{"formula": "MoTe2", "case": "sheet", "xc": "PBE", "ionization potential [eV]": 4.89}
{"formula": "SrZrO3", "sg": "P4/mbm", "xc": "MACE-MPA-0 (machine-learned potential)", "bulk modulus [GPa]": 145, "experiment": "SrZrO3 (Pnma): bulk modulus = 157 GPa (powder, quoted from McKnight et al. and Knight and Bull)"}